Simulation summary

Q: What does HSE06 hybrid DFT give for orthorhombic Au3AgIn3Sb2 (C2221)?
A: The volume is 24.1 Å³ per atom.

Task: estimate the r2SCAN meta-GGA result for hexagonal CuAl6Sb2 (P-62m).
Answer: volume 19.3 Å³ per atom

Task: estimate the r2SCAN meta-GGA result for rhombohedral Na2HgMnCl6 (R3) (non-spin-polarized).
Answer: volume 22.5 Å³ per atom

In experiments on unstrained CV2 (Pbcn), the volume is 10.99 Å³/atom (diffraction).
Task: estimate the HSE06 hybrid DFT result for trigonal CV2 (P-3m1) (+2% (11-20) biaxial strain).
Answer: volume 10.8 Å³ per atom

Experimentally, InTe (Fm-3m) has a volume of 29.22 Å³/atom (diffraction).
Q: What does r2SCAN meta-GGA give for rock salt indium monotelluride?
A: The volume is 30.2 Å³ per atom.

Q: What does DFT-LDA give for rhombohedral H4PbPCl3 (R3)?
A: The volume is 18.9 Å³ per atom.

Q: What does r2SCAN meta-GGA give for tetragonal Ta8Ni3Pt (P422)?
A: The volume is 16.0 Å³ per atom.

In experiments on C10H8Cl2F2N2Pt (P-1) at ambient pressure, the volume is 11.95 Å³/atom (150 K, diffraction).
Task: estimate the r2SCAN+D3(BJ) result for triclinic C10H8Cl2F2N2Pt (P-1) (at a pressure of 1.5 GPa).
Answer: volume 10.6 Å³ per atom

Task: estimate the PET-OMat-S (machine-learned potential) result for tetragonal V2CoPd9 (P4/mmm).
Answer: volume 14.6 Å³ per atom

Q: What does r2SCAN meta-GGA give for tetragonal HfCuSiAs (P4/nmm)?
A: The volume is 15.8 Å³ per atom.

Task: estimate the rVV10 result for HfTaTeSSe2 (Pm).
Answer: volume 24.6 Å³ per atom

Task: estimate the r2SCAN meta-GGA result for hexagonal Ti6Al3C2N (P6322) (+0.75% (0001) biaxial strain).
Answer: volume 13.8 Å³ per atom